r2SCAN+rVV10 gives Au2Cd3 [P-3m1] an average volume per atom of 21 Å^3/atom.
r2SCAN+rVV10 gives LiBe5(NO2)F12 [No. 1] an average volume per atom of 14 Å^3/atom.
r2SCAN+U gives CaCuPt2O6 [No. 71] an average volume per atom of 11 Å^3/atom.
r2SCAN+rVV10 predicts that OF2 [No. 41] has an average volume per atom of 14 Å^3/atom.
r2SCAN meta-GGA gives LiCa3O [No. 221] an average volume per atom of 24 Å^3/atom.
HSE06 hybrid DFT predicts that Li2ScMgSnSb [No. 156] has an average volume per atom of 20 Å^3/atom.
r2SCAN meta-GGA gives InGa12AlN14 [No. 146] an average volume per atom of 12 Å^3/atom.
HSE06 hybrid DFT gives Sn3WO6 [No. 12] an average volume per atom of 17 Å^3/atom.
r2SCAN+rVV10 predicts that AlSiSe3 [No. 162] has an average volume per atom of 23 Å^3/atom.
r2SCAN+U gives NaMoO2 [No. 194] an average volume per atom of 12 Å^3/atom.
r2SCAN meta-GGA predicts that NbZn2Al [P4/mmm] has an average volume per atom of 15 Å^3/atom.
r2SCAN meta-GGA gives Ta2VRe2 [No. 107] an average volume per atom of 16 Å^3/atom.
r2SCAN+rVV10 predicts that GaSO3Cl2F [No. 8] has an average volume per atom of 20 Å^3/atom.
r2SCAN meta-GGA predicts that ScPb3 [Pm-3m] has an average volume per atom of 27 Å^3/atom.
r2SCAN+rVV10 gives NbRe5Te8 [No. 1] an average volume per atom of 25 Å^3/atom.
r2SCAN meta-GGA gives VMnFe2 [F-43m] an average volume per atom of 12 Å^3/atom.
r2SCAN+D4 gives Hf5N4 [No. 164] an average volume per atom of 13 Å^3/atom.
r2SCAN meta-GGA gives Tl2CuMgScTe4 [R3m] an average volume per atom of 31 Å^3/atom.
r2SCAN+rVV10 gives ZnBe3Se4 [P-43m] an average volume per atom of 18 Å^3/atom.
r2SCAN meta-GGA gives CsAgAuTaTe4 [No. 40] an average volume per atom of 37 Å^3/atom.
r2SCAN+rVV10 predicts that In2SnTa2O6 [C2/m] has an average volume per atom of 16 Å^3/atom.
rev-vdW-DF2 gives CaYC [No. 160] an average volume per atom of 25 Å^3/atom.
r2SCAN+rVV10 gives Cs2SbAs [No. 19] an average volume per atom of 42 Å^3/atom.
r2SCAN meta-GGA gives BiIrTe6 [No. 148] an average volume per atom of 32 Å^3/atom.
r2SCAN+U predicts that alpha-CuMoO4 has an average volume per atom of 14 Å^3/atom. Experiment gives CuMoO4 (P-1) a volume of 12.68 Å³/atom (diffraction).
r2SCAN+rVV10 predicts that Rb2TeSeS [No. 9] has an average volume per atom of 33 Å^3/atom.
r2SCAN+rVV10 gives Sn(O2)2 [No. 141] an average volume per atom of 15 Å^3/atom.
r2SCAN meta-GGA predicts that Ir2Sn3 [No. 164] has an average volume per atom of 20 Å^3/atom.
r2SCAN meta-GGA predicts that Ca3LaIr [Pm-3m] has an average volume per atom of 34 Å^3/atom.
r2SCAN meta-GGA predicts that MnCo3 [P4/mmm] has an average volume per atom of 12 Å^3/atom.
r2SCAN+rVV10 gives Cs4SCl2 [Cmmm] an average volume per atom of 48 Å^3/atom.
HSEsol gives Ga5Al3As8 [No. 81] an average volume per atom of 22 Å^3/atom.